First-principles data

| compound | space group | case | method | remark | result | observed |
|---|---|---|---|---|---|---|
| trigonal GaGe₂SbTe₅ | P3m1, No. 156 | point defect Si_{Sb}, 1-in-4 replacement | r2SCAN+rVV10 | - | density of states within about 0.4 eV of the Fermi level 0.304 states/eV per atom | - |
| cubic Bi₂Cs | Fd3̄m, No. 227 | point defect Sb_{Bi}, Sb doping level: 6.25% | PBEsol | doubtful: differences from other cells or methods may come from unequal k-meshes, smearings or other settings | density of states within about 0.4 eV of the Fermi level 0.344 states/eV per atom | - |
| rhombohedral GeNi₈Si₆Ti | R3, No. 146 | - | revTPSS | - | density of states within about 0.4 eV of the Fermi level 0.460 states/eV per atom | - |
| NiSb2 | Pnnm | Pb substituting for Sb, 1 in 16 | revPBE | - | density of states within about 0.4 eV of the Fermi level 0.442 states/eV per atom | - |
| rhombohedral GaO₃Ti | R3c, No. 161 | - | PBE+U | - | density of states within about 0.4 eV of the Fermi level 0.512 states/eV per atom; spin polarisation near the Fermi level 97.90 %; largest spin moment on one atom 0.914 μB | - |
| Ti4AlN5 | R-3m | O substituting for N (site 1 of 3), 6.67% O | PBE | - | density of states within about 0.4 eV of the Fermi level 0.340 states/eV per atom | - |
| trigonal AgAl₃Cu | P3m1, No. 156 | - | PBEsol | - | density of states within about 0.4 eV of the Fermi level 0.299 states/eV per atom | - |
| ZrTa2C3 | P-3m1 | B substituting for C (next to 6 Ta), 16.7% B | PBE | - | density of states within about 0.4 eV of the Fermi level 0.275 states/eV per atom | - |
| trigonal NiSeTe | P3m1, No. 156 | neutral point defect Se_{Te}, 27-site supercell | optB88-vdW | - | density of states within about 0.4 eV of the Fermi level 0.474 states/eV per atom | - |
| orthorhombic CoMnSi | Pnma, No. 62 | - | PBE | - | density of states within about 0.4 eV of the Fermi level 0.627 states/eV per atom; spin polarisation near the Fermi level -26.72 %; largest spin moment on one atom 2.892 μB | ordered moment 2.2 μB (powder, for Mn, neutron diffraction) |
| tetragonal MoO₆Sr₂Ti | I4/m, No. 87 | - | PBE | - | density of states within about 0.4 eV of the Fermi level 0.312 states/eV per atom | - |
| cubic Hf₃N₄Ti | Pm3̄m, No. 221 | point defect Nb_{Ti}, 1-in-4 replacement | PBEsol | doubtful | density of states within about 0.4 eV of the Fermi level 0.350 states/eV per atom | - |